Simulation summary

Crystal & Space group & System & Functional & Result & experiment \\
\hline
ScZr₃S₆ & C2/m & - & r²SCAN & width of the hyperbolic range of photon energy 0.30 eV; chroma C* 7; lightness L* 50; redness a* -5; yellowness b* -5; least plasma energy over polarisations 2.98 eV & - \\
K₂Mg(CO₃)₂ & R-3m & - & r²SCAN & static dielectric constant 6.3 & - \\
NaLi₆TaO₆ & R-3m & - & r²SCAN & net magnetic moment 0.00 μB/atom & - \\
Ga₄As₃SCl & Pmn2₁ & temperature: 300, bands: hse06, carriers: electrons, doping: 19 & strained cells' stresses (r²SCAN+rVV10) & longitudinal modulus, as AMSET was given it 65 GPa & - \\
AgNO3 & R3c & - & the Bethe-Salpeter equation (on r²SCAN's bands) & binding energy of the lowest singlet exciton by the Bethe-Salpeter equation 1.519 eV; height of the first bright exciton above the lowest singlet 854 meV; separation of the lowest singlet from the first that isn't dark 435 meV; total oscillator strength of the first bright exciton 0.64 per nm³; best-polarised oscillator strength of the first bright exciton 1.0 per nm³; height of the lowest singlet exciton above the lowest triplet 336.8 meV & - \\
K₂Al₂Sb₂O₇ & P-3m1 & - & r²SCAN & static dielectric constant 7.1 & - \\
RbPbBi & Imm2 & - & r²SCAN+rVV10 & net magnetic moment 0.00 μB/atom & - \\
YCuSi & P63/mmc & - & GGA-PBEsol & phonon-limited resistivity at 300 K along the best direction 30.51 μΩ cm; ratio of the highest to the lowest resistivity by direction 2.56 & - \\
In₂Sb & I4/mmm & wavelength: 532, thickness: 10 & r²SCAN, from the optical spectrum & plasma energy of the free electrons 6.35 eV & - \\
Cs2TlSbI6 & C2/m & - & G₀W₀@r²SCAN (with r²SCAN's spin-orbit coupling added) & theoretical least direct gap by G0W0 with spin-orbit coupling 1.57 eV; theoretical excess of the least direct gap over the band gap by G0W0 with spin-orbit coupling 0.00 eV & - \\
PtO & P4₂/mmc & - & HSE & theoretical band gap 1.03 eV & PtO (phase not stated): band gap 1.3 eV (anodic passive film on the metal) \\
Ca5Rh6Sb6 & Im-3m & - & r²SCAN & volume 21.6 Å³/atom & - \\
ScZrH₃ & R-3m & - & r²SCAN & density 4.35 g/cm³; cohesive energy 3.95 eV/atom; states at Fermi level 0.447 per eV per atom & - \\
BaB₂O₄ & C2 & - & r²SCAN+rVV10 & net magnetic moment 0.00 μB/atom & - \\
AcGaAlH & P3m1 & - & HSE & theoretical least direct gap 1.02 eV & - \\
Y₂ScMg₄Ir₃ & P4/mbm & - & r²SCAN & volume 20.7 Å³/atom & - \\
NaBaN & P4/nmm & - & rev-vdW-DF2 & volume 19.1 Å³/atom & - \\
BiB₃O₆ & Pca2₁ & - & HSE & theoretical least direct gap 5.47 eV; theoretical band gap with spin-orbit coupling 4.36 eV; density 6.36 g/cm³; energy above competing phases 10 meV/atom & BiB3O6 (C2): band gap 4.55 eV (single crystal); BiB3O6 (C2): density 4.9 g/cm³ \\
CaNi₄B₄ & P4₂/nmc & - & r²SCAN & formation energy -0.32 eV/atom & - \\
NbVO5 & Cmcm & - & r²SCAN+rVV10 & density 4.45 g/cm³; energy above competing phases 138 meV/atom; cohesive energy 6.31 eV/atom & - \\
Hg₄NbCl₆ & P-31m & - & r²SCAN+rVV10 & net magnetic moment 0.00 μB/atom & - \\
PbSbO₂Br & Cmcm & - & r²SCAN+rVV10 & density 7.45 g/cm³; energy above competing phases -64 meV/atom; cohesive energy 4.01 eV/atom & - \\
Dion–Jacobson layered perovskite RbSr₂Ta₃O₁₀ & - & - & DD-r²SCANH with spin-orbit coupling & excess of the least direct gap over the band gap by DD-r2SCANH 0.33 eV & - \\
Na₃Ag₃Sb₂ & R-3m & - & HSE & theoretical least direct gap 0.97 eV & - \\